[DFT (r2SCAN)] Ti3SiC (space group Cmcm): cell volume per atom = 13.5 Å³ per atom
[DFT (r2SCAN)] Sc35GeN32 (space group P3m1): D_calc = 4.26 g/cm³, E_compound − E_competing phases = 20 meV/atom, cohesive energy (E_coh) = 6.46 eV per atom, N(E_F) = 0.13 per eV per atom
[hybrid DFT (HSE06)] LiMg2CdAlS5 (space group Cc): calculated energy band gap = 3.78 eV
[r2SCAN+rVV10] triclinic LiGdGe₃₀Te₂₄Se₈ (space group P1, No. 1): cell volume per atom = 26.5 Å³ per atom
[hybrid DFT (HSE06)] monoclinic Ca₂GaSbO₆ (space group P2₁/c, No. 14): calculated minimum direct band gap = 4.49 eV, calculated band gap with SOC = 4.37 eV
[r2SCAN+rVV10] Sc3Nb2Bi3 (space group P63/mcm): G = 42 GPa, Young's modulus E = 109 GPa
[r2SCAN+rVV10] hexagonal CaHg₂F₆ (space group P-62m, No. 189): cell volume per atom = 12.3 Å³ per atom
[DFT (r2SCAN)] hexagonal KB₄CN₃ (space group P-6m2, No. 187): cell volume per atom = 14.3 Å³ per atom
[DFT (r2SCAN)] monoclinic CaAs₂O₆ (space group C2/c, No. 15): calculated energy band gap = 4.16 eV
[DFT (r2SCAN)] rhombohedral Li₂Zr₂O₃ (space group R-3m, No. 166): D_calc = 5.69 g/cm³, E_compound − E_competing phases = 278 meV/atom, cohesive energy (E_coh) = 5.56 eV per atom, N(E_F) = 0.21 per eV per atom
[DFT (r2SCAN)] triclinic Mg₁₅Ti₁₆RuO₄₈ (space group P1, No. 1): formation energy = -3.15 eV per atom
[r2SCAN+rVV10] hexagonal HoErWB₆ (11-20) (space group P6mm, No. 183): γ_surf = 2.49 J/m^2
[DFT (r2SCAN)] InPF6 (space group R-3): cell volume per atom = 14.4 Å³ per atom
[DFT (r2SCAN)] tetragonal MgScVO₄ (space group P4₁22, No. 91): bulk elastic modulus = 165 GPa
[DFT (r2SCAN)] tetragonal Ti₄AuAl₁₁ (112) (space group I4/mmm, No. 139): γ_surf = 1.68 J/m^2
[DFT (r2SCAN)] orthorhombic Sc₅CoGa₂ (201) (space group Pbam, No. 55): E_vac − E_F = 3.69 eV
[DFT (r2SCAN)] tetragonal Rb₂Cu₂HfSe₄ (space group P4₂/mcm, No. 132): bulk elastic modulus = 30 GPa
[r2SCAN+rVV10] rhombohedral thallium bismuth sulfide (TlBiS₂) (space group R-3m, No. 166): formation energy = -0.51 eV per atom
[DFT (r2SCAN)] Ca8AuTa15O48 (space group P1), (100) surface (remark: may be polar): γ_surf = 1.24 J/m^2
[DFT (r2SCAN)] Ni2Cu4Sn5 (space group C2/c): formation energy = -0.08 eV per atom
[DFT (r2SCAN)] trigonal ScSiTe (space group P-3m1, No. 164): bulk elastic modulus = 32 GPa
[DFT (r2SCAN)] AgNiO2 (space group C2/m) (remark: the magnetic order is undecided): maximum magnetic moment on an individual atom = 0.90 μ_B, magnetization = 0.26 T, magnitude of the spin polarization at the Fermi level = 100 %, energy by which FM order is favored over the best competing order = 2 meV per magnetic atom [measured: AgNiO2 (2H delafossite, charge-ordered tripled cell, P6322): ordered moment = 1.552 μB (for Ni, 4 K, neutron powder diffraction)]
[DFT (r2SCAN)] hexagonal silicon mononitride (SiN) (space group P6₃/mmc, No. 194): cell volume per atom = 12.0 Å³ per atom
[r2SCAN+rVV10] orthorhombic Cs₂Ca₂BiSb (space group Pmma, No. 51): formation energy = -0.98 eV per atom
[DFT (r2SCAN)] orthorhombic MgTiN₂ (010) (space group Pnma, No. 62): ionization potential = 4.85 eV
[DFT (r2SCAN)] monoclinic LaSiO₃ (110) (space group P2₁/c, No. 14): γ_surf = 0.55 J/m^2
[r2SCAN+rVV10] tetragonal BaZrBi (space group I4/mmm, No. 139): D_calc = 7.20 g/cm³, E_compound − E_competing phases = 177 meV/atom, cohesive energy (E_coh) = 4.22 eV per atom, N(E_F) = 0.81 per eV per atom
[r2SCAN+rVV10] monoclinic HfSe₂I₂ (001) (space group C2/m, No. 12): ionization potential = 5.93 eV
[DFT (r2SCAN)] ZnSiN2 (space group P41212): cell volume per atom = 10.6 Å³ per atom
[r2SCAN+rVV10] tetragonal CsPt₂In₃ (space group P4/nmm, No. 129): formation energy = -0.47 eV per atom
[DFT (r2SCAN)] trigonal Sr₃Mn₂TiO₉ (space group P-3m1, No. 164): maximum magnetic moment on an individual atom = 2.40 μ_B, magnetization = 0.00 T, energy by which FM order is favored over the best competing order = -72 meV per magnetic atom
[DFT (r2SCAN)] orthorhombic Ba₃Mg₂Sn₃ (010) (space group Cmcm, No. 63), another cut: γ_surf = 0.31 J/m^2